DFT results

- LaYPt₂ (No. 38): BEEF-vdW volume 24.3 Å³ per atom
- NiCu₃Al₂ (No. 65): SevenNet-0 (machine-learned potential) volume 12.5 Å³ per atom
- MgY₂Rh₂ (No. 71), at 3 GPa: GGA-PBEsol volume 19.7 Å³ per atom
- Y₂Sc₂AlN₅ (No. 71): r2SCAN meta-GGA volume 12.3 Å³ per atom
- Au₂CaSiS₄ (No. 31): r2SCAN meta-GGA volume 23.5 Å³ per atom
- Ga₂Al₂As₃Sb (No. 5): DFT-LDA volume 23.6 Å³ per atom
- KLuIn₂Br₆ (No. 146): r2SCAN meta-GGA volume 37.2 Å³ per atom
- RbAu (No. 187): r2SCAN meta-GGA volume 41.7 Å³ per atom; vs experiment: RbAu (Pm-3m): volume = 34.41 Å³/atom (293 K, diffraction)